Computed values

With DFT-PBEsol, we obtain for LiSr2CuO4 [P4/mmm] a formation energy of -2.02 eV/atom.

With RPA@r2SCAN, we obtain for LaHCl2 [R3m] a formation energy of -2.02 eV/atom.

Calculations on α-diplatinum silicide with PET-OMAD-S (machine-learned potential) yield a formation energy of -0.51 eV/atom. Measurements on it find a formation enthalpy of -190 kJ/mol (298.15 K, calorimetry).

Calculations on ZrVRu2 [Fm-3m] with optB88-vdW yield a formation energy of -0.35 eV/atom.

With GAM, we obtain for Ni6BSn2 [Fm-3m] a formation energy of -0.35 eV/atom.

Calculations on CuZn2Si [Pmm2] with PET-OMAD-S (machine-learned potential) yield a formation energy of 0.09 eV/atom.

With hybrid DFT (HSE06), we obtain for MgCdNb2S7 [C2] a formation energy of -0.87 eV/atom.

Calculations on CsAuCdSe2 [Cmme] with DFT (r2SCAN) yield a formation energy of -0.87 eV/atom.

Calculations on HfAu2Ga [P4/mmm] with DFT-PBEsol yield a formation energy of -0.37 eV/atom.

Calculations on Ba2Li3Al [Cm] with hybrid DFT (HSE06) (remark: doubtful: it includes the strain energy of another functional's geometry) yield a formation energy of -0.04 eV/atom.

Calculations on Ba2LaSbO6 [Fm-3m] with r2SCAN-L yield a formation energy of -2.81 eV/atom.

With RPA@r2SCAN, we obtain for PtAuAl2 [Fm-3m] a formation energy of -0.60 eV/atom.